Calculated properties

| Crystal | Symmetry | System | Functional | Computed energy gap [eV] | lab value |
|---|---|---|---|---|---|
| CdZn<sub>5</sub>O<sub>6</sub> | P31m, no. 157 | - | DD-RSH-CAM | 3.37 | - |
| AgZn<sub>3</sub>InS<sub>5</sub> | P1, no. 1 | - | TASK | 2.59 | - |
| YInO<sub>3</sub> | Pnma, no. 62 | [001]–[010] shear strain: +1.5% | DFT-HSE06 | 4.29 | unstrained YInO3 (P63cm): band gap 3.8 eV (powder, diffuse reflectance edge) |
| SnSi<sub>4</sub>C | Imm2, no. 44 | under 4 GPa pressure | DFT (LDA) | 0.00 | - |
| Na<sub>2</sub>ZnSiS<sub>2</sub>Se<sub>2</sub> | Fmm2, no. 42 | - | DFT-PBEsol | 1.01 | - |
| Pd4InGaAl4 | C2/m | - | optPBE-vdW | 0.00 | - |
| PdCuSbO | P4/nmm, no. 129 | cell parameters taken from PdCuAsO | DFT-HSE06 | 0.00 | - |
| Gd₅ScTeO₁₂ | P1 | - | DFT-r2SCAN | 3.30 | - |
| rock-salt MgSe | Fm-3m, no. 225 | - | DFT-PBEsol | 1.77 | MgSe (zinc blende, F-43m): band gap 4.05 eV (300 K) |
| KSrHgBi | F-43m, no. 216 | - | DFT-HSE06 | 1.06 | - |
| K<sub>2</sub>OsO<sub>2</sub>BrCl<sub>3</sub> | Fmm2, no. 42 | - | RS-DDH | 5.01 | - |
| VTaNbC<sub>3</sub> | C2, no. 5 | - | r2SCAN+SOC | 0.00 | - |